* MgAgSb (F-43m): r²SCAN density 6.12 g/cm^3, formation energy with respect to competing phases 20 meV per atom, cohesion energy 2.64 eV atom⁻¹, D(EF) 0.13 per eV per atom
* rhombohedral Al2CO (R-3m, no. 166): r²SCAN magnetization M 0.0 Bohr magnetons per atom
* trigonal Al4Cr2O9 (P-3c1, no. 165): r2SCAN+U atomic volume 9 Å3/atom
* monoclinic CaBr4 (C2/m, no. 12): r²SCAN calculated band gap 2.2 eV
* DyNbO4 (C2/c): r2SCAN0 (remark: 4f levels left out) calculated minimum direct energy gap 6.58 eV [experiment: optical gap 4.93 eV (from a fit with excitons, not a Tauc plot, at room temperature, by diffuse reflectance, on a powder)]
* orthorhombic CrFe14Si (Cmmm, no. 65): r²SCAN calculated band gap 0.0 eV
* orthorhombic Hf3GaO (Cmcm, no. 63): GGA-PBEsol bulk modulus K 167 GPa
* monoclinic Zr5Os(310) surface (C2/m, no. 12): r²SCAN E_vac − EF 3.9 eV
* orthorhombic K2InSb (Cmcm, no. 63): r²SCAN atomic volume 36 Å3/atom
* tetragonal CdZnGe2As4 (I-4, no. 82): Boltzmann equation in r2SCAN+rVV10 lattice thermal conductivity anisotropy ratio κ_max/κ_min at 300 K (BTE, r2SCAN) 1.02, 300 K lattice thermal conductivity (LTC) in the lowest-κ direction from r2SCAN Boltzmann transport calculations 9.93 W/mK, mean relative phonon linewidth at 300 K (dispersion-corrected r2SCAN) 1.1 %, directionally averaged lattice thermal conductivity κL at 300 K from the r2SCAN phonon BTE 9.99 W/mK
* Au2HfAl (Fm-3m): r²SCAN E_form -0.5 eV atom⁻¹
* tetragonal GeS2 (P42/nmc, no. 137), temperature: 300, carriers: holes, doping: 19: r²SCAN hole drift mobility along the second-best axis at T = 300 K from AMSET 22 cm2/V·s, Fröhlich scattering fraction for holes in the impurity-free crystal at 300 K 83 %, inverse hole lifetime due to polar phonons in the impurity-free crystal at 300 K 92.1 per ps, AMSET carrier mobility at a p-type doping level of 10¹⁹ cm⁻³ and T = 300 K 12 cm2/V·s, hole conductivity σp from AMSET (10¹⁹ holes/cm³, 300 K) 19 S/cm, (S²σ)_max for hole doping along the highest-PF axis (AMSET, T = 300 K) 66.0 μW/(cm K²)
* trigonal K2BaO2 (P-3m1, no. 164): r²SCAN ε∞ (r2SCAN) 3.33
* tetragonal Ga4GeAs2Te (I-42m, no. 121): HSE calculated minimum direct energy gap 1.00 eV
* cubic Mg2Ir6B (Fm-3m, no. 225): r²SCAN bulk modulus K 253 GPa
* hexagonal ScCuSi(20-21) surface (P-62m, no. 189): r²SCAN surface energy per unit area 1.7 J m-2